DFT results

Q: What does r²SCAN+rVV10 give for a neutral vacancy on the Sb sublattice (next to 2 Cd, 6 Na and 1 Sr) in orthorhombic Na2SrCdSb2 (No. 26) (24-atom host supercell) (remark: doubtful)?
A: The net spin moment of the cell is 0.329 μB and the largest spin moment on one atom is 0.028 μB.

Q: What does PBEsol give for the (100) surface plane of MnP-type nickel monosilicide (No. 62) (5.1 Å thin film)?
A: The mean distance to the nearest neighbour is 2.259 Å, the distance between the film's outermost nuclei is 4.108 Å and the shortest distance between two atoms is 2.244 Å.

Q: What does PBE give for Bi on the Ge site (4-fold site) in monoclinic Ge2Si7C3 (No. 8) (site fraction 1/6) (remark: doubtful)?
A: The substitution energy is 2.03 eV.

Q: What does PBEsol give for P on the As site in rhombohedral Ag3AsS3 (silver thioarsenite) (No. 161) (site fraction 1/4)?
A: The substitution energy is -0.04 eV.

Q: What does PBE give for the (11-20) surface plane of trigonal Ge5Si (No. 156) (6.1 Å film with H-terminated surfaces)?
A: The computed smallest direct gap is 1.520 eV.

Experimentally, Nb3Sn (Pm-3n) has a = 5.29 Å.
Q: What does r2SCAN give for A15 niobium-tin (No. 223)?
A: The lattice constant a is 5.303 Å.

Task: estimate the PBE result for the (110) surface plane of zinc-blende boron arsenide (8.5 Å thin film).
Answer: mean distance to the nearest neighbour 2.047 Å, distance between the film's outermost nuclei 7.172 Å and shortest distance between two atoms 2.014 Å

Task: estimate the revPBE result for monoclinic TaNb3O10 (No. 6) (remark: doubtful: it includes the strain energy of another functional's geometry).
Answer: formation energy -2.59 eV/atom

Q: What does PBEsol give for the (11-20) surface of Al2CS (R3m) (6.9 Å film)?
A: The ionization energy is 4.90 eV.

Measurements on In (I4/mmm) find a volume of 26.14 Å³/atom (diffraction).
Task: estimate the CHGNet 0.3.0 (machine-learned potential) result for tetragonal In (indium) (No. 139).
Answer: volume 27.7 Å³/atom

Q: What does SCC-DFTB (tight binding) give for the neutral vacancy (site 2 of 3) in open-framework silicon (Si24) (No. 63) (60-atom simulation cell, with respect to the elemental phases)?
A: The formation energy is 4.55 eV.

Task: estimate the PBEsol result for the (001) surface plane of orthorhombic NiFe (No. 51) (4.3 Å thin film).
Answer: density of states within about 0.2 eV of the Fermi level 0.691 states/eV per atom, spin polarisation near the Fermi level -50.74 % and largest spin moment on one atom 2.813 μB

Task: estimate the PBEsol result for the (110) surface plane of L10 CoPt (9.4 Å thin film).
Answer: work function 5.22 eV

Task: estimate the PET-OMAD-S+D3(BJ) (machine-learned potential) result for an isolated sheet of rhombohedral ZnSnBr6 (No. 146) (1 monolayer).
Answer: formation energy -0.90 eV/atom

Q: What does rev-vdW-DF2 give for an isolated sheet of rhombohedral TiSnTaS6 (No. 146) (1 monolayer)?
A: The density of states within about 0.2 eV of the Fermi level is 0.203 states/eV per atom.

Task: estimate the PBEsol result for the (110) surface plane of CuAu-type LiBi (7.1 Å thin film) (remark: doubtful).
Answer: work function 4.28 eV